| compound | space group | functional | unit cell dimension a [Å] | lattice parameter c [Å] | crystallographic density D<sub>x</sub> [g/cc] | mean nearest-neighbour (NN) spacing [Å] | min. Cu–1NN distance [Å] | maximum first-shell bond length around copper [Å] | lab value |
|---|---|---|---|---|---|---|---|---|---|
| Sr<sub>2</sub>CuO<sub>2</sub>Cl<sub>2</sub> | No. 139 | r2SCAN | 3.962 | 15.79 | 4.578 | 2.418 | 1.981 | 1.981 | a = 3.975, c = 15.618 Å (diffraction) |